platinum digermanide [Pnnm, no. 58], ε_biax = +1% in the (001) plane by GGA-PBEsol → average volume per atom 17.6 Å3/atom [experiment: unstrained PtGe2 (Pnnm): volume 17.39 Å³/atom (diffraction)]
Mg1 Na2 Se4 Sn1 [I-4, no. 82] by DFT-LDA (remark: doubtful: it relaxed to a cell whose proportions differ from the given one's by over 8%) → average volume per atom 27.3 Å3/atom
Al2 B2 Co3 [Cmmm, no. 65] by GGA-PBEsol → average volume per atom 9.5 Å3/atom
In3 S2 [R-3m, no. 166] by rev-vdW-DF2 → average volume per atom 24.9 Å3/atom
BeZn2CdTe4 [Pm] by GGA-PBEsol → average volume per atom 27.7 Å3/atom
In3 Na1 P2 Te2 [P-4m2, no. 115] by r²SCAN → average volume per atom 31.4 Å3/atom
CaMgAg2 [C2/m] by HSE → average volume per atom 23.6 Å3/atom
Al1 In1 N4 Sc2 [Cmmm, no. 65] by GGA-PBEsol → average volume per atom 10.9 Å3/atom
Br1 I1 Sr1 [P4/nmm, no. 129] by SCAN+rVV10 → average volume per atom 34.4 Å3/atom
RbNa2P [Fm-3m] by r²SCAN → average volume per atom 24.6 Å3/atom
tellurium(IV) oxide [Fdd2, no. 43], ε_biax = +3% in the (001) plane by r²SCAN → average volume per atom 16.5 Å3/atom [experiment: unstrained TeO2 (P41212): volume 14.66 Å³/atom (diffraction)]
As1 Bi1 Ca2 Cs2 [P4mm, no. 99] by PBEsol+D3(BJ) → average volume per atom 37.3 Å3/atom
MgTaIrZn [F-43m] by PET-OMAD-S (machine-learned potential) → average volume per atom 15.4 Å3/atom
Ga1 Mg1 Pt2 [P4/mmm, no. 123] by MS2 → average volume per atom 14.8 Å3/atom
Al1 Cu1 Ni1 Zr1 [F-43m, no. 216], ε_biax = -0.75% in the (001) plane by HSE → average volume per atom 14.4 Å3/atom
Mo5 Ta2 Ti1 [I4/mmm, no. 139] by r2SCAN+SOC → average volume per atom 16.1 Å3/atom
zinc tungsten oxide [P2/c, no. 13], +2% uniaxial deformation along [010] by MACE-MPA-0+D3(BJ) (machine-learned potential) → average volume per atom 11.4 Å3/atom [experiment: unstrained ZnWO4 (P2/c): volume 11.03 Å³/atom (diffraction)]
In1 Pd2 Y1 [P6_3/mmc, no. 194], at 9 gigapascals by vdW-DF3-opt1 → average volume per atom 18.5 Å3/atom
Al1 Ga1 N5 Sc3 [R3m, no. 160], -3% uniaxial deformation along [0001] by PET-OMat-S (machine-learned potential) → average volume per atom 13.1 Å3/atom
As1 Rb1 Sn1 [R3m, no. 160] by PET-MAD-S 1.6 (machine-learned potential) → average volume per atom 33.6 Å3/atom
O8 Sc1 V2 Y1 [I-4, no. 82] by DFT-LDA → average volume per atom 10.5 Å3/atom
Al1 La2 Sn1 [Amm2, no. 38] by GGA-PBEsol → average volume per atom 29.7 Å3/atom
Cd1 Mg3 O4 [C2/m, no. 12] by GGA-PBEsol → average volume per atom 10.4 Å3/atom
Ga2 Mg1 Ti1 [P4/mmm, no. 123] by MS2 → average volume per atom 16.2 Å3/atom
Au1 Ba1 Ga1 Sr1 [R3m, no. 160] by PET-MAD-S 1.6 (machine-learned potential) → average volume per atom 37.8 Å3/atom
Be2 S5 Zn3 [R3m, no. 160] by GGA-PBEsol → average volume per atom 17.2 Å3/atom
CaSn2Bi [P4/mmm] by GGA-PBEsol → average volume per atom 27.2 Å3/atom
Ni8Li3Cu [P-3m1] by GGA-PBEsol → average volume per atom 10.7 Å3/atom
Na1 O2 Sc1 [R3m, no. 160] by PET-OMAD-S (machine-learned potential) → average volume per atom 11.9 Å3/atom [experiment: Na1 O2 Sc1 (R-3m): volume 11.77 Å³/atom (diffraction)]
Au1 Rb1 Se1 [Cmcm, no. 63] by vdW-DF-C09 (remark: doubtful: it relaxed to a cell whose proportions differ from the given one's by over 8%) → average volume per atom 29.4 Å3/atom [experiment: volume 31.76 Å³/atom (diffraction)]
WRuIrCu [Pmmm] by DFT-LDA → average volume per atom 13.4 Å3/atom
lithium gallium diselenide [P-4m2, no. 115] by GGA-PBEsol → average volume per atom 22.7 Å3/atom [experiment: LiGaSe2 (Pna21): volume 22.98 Å³/atom (diffraction)]